When orthorhombic In2CaBaN2 (Imma, No. 74) is calculated with LDA, the average DOS within approximately ±0.4 eV of the Fermi level is 0.192 states/eV per atom.

When 9R-RuBaO3 ([1-100], [11-20] shear strain component = +1.8%) is calculated with r2SCAN+SOC, the average DOS within approximately ±0.4 eV of the Fermi level is 0.581 states/eV per atom.

When hexagonal Sn4GaZnRh6 (P6/mmm, No. 191) is calculated with HSE06, the average DOS within approximately ±0.4 eV of the Fermi level is 0.438 states/eV per atom, the Voigt–Reuss–Hill shear modulus is 63.91 GPa, the Hill-averaged Young's modulus is 167.5 GPa, the elastic constant C11 is 209.0 GPa, the elastic constant C12 is 104.4 GPa and the elastic constant C13 is 104.3 GPa.

When magnesiocoulsonite (V2MgO4) is calculated with MS-B86bl (remark: not the ground state), the average DOS within approximately ±0.4 eV of the Fermi level is 0.494 states/eV per atom, the near-E_F spin polarization is 99.33 % and the maximum atom-resolved spin moment is 1.859 μB. Experiment gives V2MgO4 (Fd-3m) an ordered moment of 0.47 μB (for V, the component along c, at a low temperature, by neutron diffraction, on a single crystal).

When Eu2PdPtGe6 (Amm2) is calculated with HSEsol, the average DOS within approximately ±0.4 eV of the Fermi level is 0.283 states/eV per atom, the near-E_F spin polarization is 2.74 % and the maximum atom-resolved spin moment is 6.944 μB.

We ran r2SCAN on tetragonal GaInAg4O8 (I-4, No. 82) and found that its average DOS within approximately ±0.4 eV of the Fermi level is 0.470 states/eV per atom and its maximum zone-centre phonon frequency ω_max of the modelled cell is 555.5 cm-1.

When tetragonal GaCdZr4 (I422, No. 97) is calculated with HSE06, the average DOS within approximately ±0.4 eV of the Fermi level is 0.774 states/eV per atom and the maximum zone-centre phonon frequency ω_max of the modelled cell is 266.8 cm-1.

When orthorhombic MoZrTe4 (Pmmn, No. 59) is calculated with r2SCAN, the average DOS within approximately ±0.4 eV of the Fermi level is 0.616 states/eV per atom.

We ran r2SCAN on tetragonal SnPtBaSi2 (I4mm, No. 107) and found that its average DOS within approximately ±0.4 eV of the Fermi level is 0.325 states/eV per atom, its maximum zone-centre phonon frequency ω_max of the modelled cell is 291.1 cm-1 and its ΔE_mix vs. I4mm BaPtSn3 and I4mm BaPtSi3 is 42.11 meV per atom.

We ran r2SCAN on tetragonal NiPtZr4 (P4/mmm, No. 123) and found that its average DOS within approximately ±0.4 eV of the Fermi level is 0.713 states/eV per atom and its maximum zone-centre phonon frequency ω_max of the modelled cell is 230.2 cm-1.

When Cu3O (P-31m) is calculated with r2SCAN, the average DOS within approximately ±0.4 eV of the Fermi level is 0.239 states/eV per atom and the maximum zone-centre phonon frequency ω_max of the modelled cell is 437.2 cm-1.

We ran vdW-DF-cx on monoclinic Bi6In3CaSr2 (C2/m, No. 12) and found that its average DOS within approximately ±0.4 eV of the Fermi level is 0.449 states/eV per atom and its ΔE_mix vs. P4/mmm SrInBi2 and P4/mmm CaInBi2 is 0.504 meV per atom.

We ran MS1 on W8Al3B (P422) and found that its average DOS within approximately ±0.4 eV of the Fermi level is 0.637 states/eV per atom.

We ran PBEsol on trigonal Pb9Gd2La (P-3m1, No. 164) and found that its average DOS within approximately ±0.4 eV of the Fermi level is 1.042 states/eV per atom, its near-E_F spin polarization is -43.80 %, its maximum zone-centre phonon frequency ω_max of the modelled cell is 122.2 cm-1, its maximum atom-resolved spin moment is 6.912 μB and its ΔE_mix vs. Pm-3m GdPb3 and Pm-3m LaPb3 is 0.165 meV per atom.

We ran HSE06 on Zr3Ir6FeCo2 (C2/m) (remark: not the ground state; doubtful: the cell isn't fully relaxed) and found that its average DOS within approximately ±0.4 eV of the Fermi level is 0.288 states/eV per atom, its near-E_F spin polarization is -52.38 %, its maximum atom-resolved spin moment is 3.643 μB and its ΔE_mix vs. P4/mmm ZrIr2Co and P4/mmm ZrIr2Fe is -164.6 meV per atom.

When Ti3RhMn2 (P4/mmm) is calculated with MGGAC, the average DOS within approximately ±0.4 eV of the Fermi level is 0.544 states/eV per atom, the near-E_F spin polarization is -55.47 % and the maximum atom-resolved spin moment is 0.734 μB.

When hexagonal PbIr2Ge (P-6m2, No. 187) is calculated with WC (remark: doubtful), the average DOS within approximately ±0.4 eV of the Fermi level is 0.439 states/eV per atom.

We ran HSE06 on HfPd5 (P2/m) and found that its average DOS within approximately ±0.4 eV of the Fermi level is 0.270 states/eV per atom.

We ran r2SCAN+rVV10 on MgMnSi (P4/nmm) and found that its average DOS within approximately ±0.4 eV of the Fermi level is 0.491 states/eV per atom, its near-E_F spin polarization is -21.56 % and its maximum atom-resolved spin moment is 2.527 μB.

We ran BLYP on orthorhombic ZnFeRuTa (Imm2, No. 44) and found that its average DOS within approximately ±0.4 eV of the Fermi level is 0.894 states/eV per atom, its near-E_F spin polarization is -44.43 % and its maximum atom-resolved spin moment is 0.685 μB.

We ran HSEsol on Ni3Ga (Pm-3m) and found that its average DOS within approximately ±0.4 eV of the Fermi level is 0.251 states/eV per atom, its near-E_F spin polarization is -10.55 % and its maximum atom-resolved spin moment is 0.489 μB.

We ran r2SCAN+SOC on orthorhombic Mo6WNb3 (Amm2, No. 38) and found that its average DOS within approximately ±0.4 eV of the Fermi level is 0.457 states/eV per atom.

When orthorhombic WSi2 (Fddd, No. 70) is calculated with LAK, the average DOS within approximately ±0.4 eV of the Fermi level is 0.268 states/eV per atom.

We ran r2SCAN+SOC on orthorhombic Ag2Au3Ni3 (Fmm2, No. 42) (remark: doubtful) and found that its average DOS within approximately ±0.4 eV of the Fermi level is 0.795 states/eV per atom and its maximum atom-resolved spin moment is 0.557 μB.

When rhombohedral Ga (R-3m, No. 166) is calculated with HSE06, the average DOS within approximately ±0.4 eV of the Fermi level is 0.194 states/eV per atom.

When orthorhombic Ga5AlMg2Ba2 (C222, No. 21) is calculated with r2SCAN, the average DOS within approximately ±0.4 eV of the Fermi level is 0.331 states/eV per atom, the maximum zone-centre phonon frequency ω_max of the modelled cell is 245.2 cm-1 and the ΔE_mix vs. I-4m2 BaMgGa3 and I-4m2 BaMgAl3 is -23.61 meV per atom.

We ran rSCAN on orthorhombic Ga2In2NP2As (Pmm2, No. 25) and found that its average DOS within approximately ±0.4 eV of the Fermi level is 0.027 states/eV per atom.

When hexagonal CaMg2BN3 (P6_3/mmc, No. 194) (-1.5% biaxial (0001) strain at constant perpendicular cell length) is calculated with optB88-vdW, the average DOS within approximately ±0.4 eV of the Fermi level is 0.202 states/eV per atom, the strain energy E_s is 3.984 meV per atom and the mean in-plane stress (negative in compression) is -2.999 GPa.

When Co2Cu5Ni (P2/m) is calculated with PBEsol, the average DOS within approximately ±0.4 eV of the Fermi level is 0.843 states/eV per atom, the near-E_F spin polarization is -43.83 %, the Voigt–Reuss–Hill shear modulus is 76.79 GPa, the Hill-averaged Young's modulus is 203.1 GPa, the maximum zone-centre phonon frequency ω_max of the modelled cell is 288.6 cm-1 and the maximum atom-resolved spin moment is 1.575 μB.

We ran SCAN on tetragonal PbBeSb2 (I-42d, No. 122) and found that its average DOS within approximately ±0.4 eV of the Fermi level is 0.154 states/eV per atom.

When Sn2S3 (C2/m) is calculated with r2SCAN+rVV10, the average DOS within approximately ±0.4 eV of the Fermi level is 0.312 states/eV per atom and the maximum zone-centre phonon frequency ω_max of the modelled cell is 297.1 cm-1.

We ran HSE12s on tetragonal Ru4FeMnTa2 (I4/mmm, No. 139) and found that its average DOS within approximately ±0.4 eV of the Fermi level is 0.261 states/eV per atom, its near-E_F spin polarization is 45.85 %, its Voigt–Reuss–Hill shear modulus is 129.0 GPa, its Hill-averaged Young's modulus is 330.4 GPa, its maximum atom-resolved spin moment is 4.326 μB and its ν_VRH is 0.281.